First-principles data

1. magnesium wolframate (P6_3mc): PBE volume 26.8 Å³/atom [measured: MgWO4 (P2/c): volume = 10.98 Å³/atom (diffraction)]
2. CsCuTe (P6_3/mmc): HSE06 computed band gap 1.53 eV
3. LiCuIn2Se4 (I-4): r²SCAN formation energy -0.80 eV/atom
4. CrF2 (Pbcn): r2SCAN+U+rVV10 largest atomic moment 3.11 μB, magnetisation 1.25 T, lead of parallel spins over the best other order 3 meV per magnetic atom [measured: CrF2 (distorted rutile, P21/c): ordered moment = 3.96 μB (for Cr)]